First-principles data

Task: estimate the PBEsol on HSE06 bands + spin-orbit coupling result for rock-salt calcium telluride [Fm3̄m].
Answer: 300 K electron mobility averaged over x, y and z 83.10 cm²/(V s), electron mobility μ_n (avg. in strained plane, T = 300 K) 83.10 cm²/(V s), μ_e at room temperature (⊥ strained plane) 83.10 cm²/(V s), μ_h (300 K, directional average) 64.27 cm²/(V s), mean μ_p within the strained plane at room temperature 64.27 cm²/(V s) and hole mobility perpendicular to the strained plane at room temperature 64.27 cm²/(V s)

Q: What does HSE06 hybrid DFT give for Ti4AlSb [P-1]?
A: The mean atomic volume is 17.1 A^3/atom.

Q: What does PET-OMat-S (machine-learned potential) give for LaLuH4 [P4/mmm] (1 + 1 superlattice)?
A: The VRH shear modulus G is 47.66 GPa, the Hill-averaged Young's modulus is 118.2 GPa, the ν_VRH is 0.240, the aggregate compressional wave velocity V_P is 4.469 km s⁻¹, the speed of sound (shear waves, polycrystal) is 2.615 km s⁻¹ and the Debye temperature (elastic) is 370.8 K.

Task: estimate the rVV10 result for Zr₂HfNbSe₈ [C2/m] (+2% equibiaxial strain in (100)).
Answer: lowest zone-center optical phonon frequency (negative if imaginary) 51.85 cm-1

Task: estimate the vdW-DF3-opt1 result for Cs₂NaTaSe₄ [I4̄2m] (remark: without LO-TO splitting).
Answer: highest Γ-point phonon frequency 269 cm-1

Q: What does HSE06 hybrid DFT give for TaPtCuZn [F4̄3m] (remark: without LO-TO splitting)?
A: The highest Γ-point phonon frequency is 178 cm-1.

Task: estimate the rigid-ion Morse (force field) result for ordered Ba₀.₂Sr₀.₈O [C2/m].
Answer: mean atomic volume 17.7 A^3/atom

Q: What does DFT (PBEsol) give for Ga4NP2As [Cm] (+1.2% biaxial strain in the (001) plane)?
A: The mean atomic volume is 18.4 A^3/atom.

Q: What does HSE06 hybrid DFT give for RuPd₃ [Pm3̄m]?
A: The calculated VBM–CBM gap is 0.00 eV.

Task: estimate the DD-RSH-CAM result for CaZn₅O₆ [P31m].
Answer: calculated direct band gap 4.505 eV

Task: estimate the SevenNet-l3i5 (machine-learned potential) result for Li5InO4 [P2/m].
Answer: VRH shear modulus G 53.18 GPa, Hill-averaged Young's modulus 134.1 GPa, ν_VRH 0.261, aggregate compressional wave velocity V_P 6.647 km s⁻¹, speed of sound (shear waves, polycrystal) 3.783 km s⁻¹ and Debye temperature (elastic) 590.2 K

Task: estimate the r2SCAN meta-GGA result for Cu₂InGaTe₂Se₂ [P1].
Answer: reciprocal of the direction-averaged inverse hole effective mass 0.179 m_e

Task: estimate the DFT (PBEsol) result for TiTaNb2W4 [C2/m].
Answer: mean atomic volume 16.2 A^3/atom

Task: estimate the r2SCAN+D3(BJ) result for lithium aluminate (LiAlO₂) [I4̄2d] (same cell size and shape as LiGaO₂).
Answer: lowest zone-center optical phonon frequency (negative if imaginary) 290.3 cm-1, ε_∞ (isotropic average) 2.671, direction-averaged n(0) 1.634 and birefringence n_∥ − n_⊥ relative to the optic axis 0.019
As measured, unstrained LiAlO2 (phase not stated) has a refractive index of 1.6038 (at 589 nm, least principal value).

Q: What does PET-OMat-S (machine-learned potential) give for CrNi₅ [P4/mmm]?
A: The mean atomic volume is 10.8 A^3/atom.

Q: What does r2SCAN meta-GGA give for CaVNiAs2 [I-4m2] (on the lattice of SrVNiAs2)?
A: The magnetic moment per atom is 0.25 μ_B/atom.

Task: estimate the DFT (PBEsol) result for ZrTiVSi6 [Cm] (remark: without LO-TO splitting).
Answer: highest Γ-point phonon frequency 362 cm-1

Task: estimate the DFT (PBEsol) result for K₂CdSnS₄ [I4̄2m].
Answer: ε_s 9.3

Task: estimate the r2SCAN meta-GGA result for Mg2Zn2S3Se [P3m1].
Answer: enthalpy of formation -1.25 eV per atom

Q: What does PBEsol+D3(BJ) give for Cu2Te [C2/m]?
A: The density of electronic states g(E) within roughly 0.2 eV on either side of the Fermi level is 0.244 states/eV per atom.

Q: What does r2SCAN+D3(BJ) give for cyclohexasulfur (sulfur) (external pressure of 0.5 GPa)?
A: The lowest zone-center optical phonon frequency (negative if imaginary) is 98.71 cm-1.

Q: What does HSE06 hybrid DFT give for VPdSb [F4̄3m] (external pressure of 2.5 GPa)?
A: The calculated VBM–CBM gap is 0.00 eV.

Q: What does PET-OMAD-S (machine-learned potential) give for GaAl₄As₂Sb₃ [I4̄m2]?
A: The mean atomic volume is 26.5 A^3/atom.

Q: What does r2SCAN meta-GGA give for CsTlCu₂Br₃Cl [P1] (-1.2% equibiaxial strain in (001)) (remark: doubtful: two programs disagree under PBEsol)?
A: The perpendicular strain ε_⊥ along the (001) normal is 1.474 %.

Task: estimate the HSE06+D3(BJ) result for Bi₂Sb₂S₃ [R3̄m].
Answer: mean atomic volume 25.8 A^3/atom

Task: estimate the r2SCAN0 result for MgCd₃ZnTe₅ [R3m].
Answer: calculated direct band gap 2.725 eV

Q: What does DFT (PBEsol) give for Na₂H₂Cl₃F [Pm]?
A: The ε_∞ (isotropic average) is 2.358 and the direction-averaged n(0) is 1.536.

Task: estimate the r2SCAN+D3(BJ) result for VPO5 [P4/nmm].
Answer: enthalpy of formation -2.42 eV per atom
Experimentally, VPO5 (phase not stated) has a formation enthalpy of -1658.5 kJ/mol (298 K).

Q: What does r2SCAN meta-GGA give for tetragonal germanium dioxide (-2% axial strain in the [110] direction)?
A: The ε_s is 12.4.
As measured, unstrained GeO2 (P42/mnm) has a static permittivity of 14.5 (single crystal, in the basal plane, infrared reflectance).

Task: estimate the DFT (PBEsol) result for RbCdBiF₆ [P312].
Answer: bulk modulus K 23 GPa

Q: What does r2SCAN+SOC give for NaGaIn₂Cl₆ [R3̄]?
A: The mean atomic volume is 26.0 A^3/atom.

Task: estimate the r2SCAN+D3(BJ) result for Zr3S3Se2Te [P3m1] (-1.6% biaxial strain in the (0001) plane).
Answer: lowest zone-center optical phonon frequency (negative if imaginary) 22.02 cm-1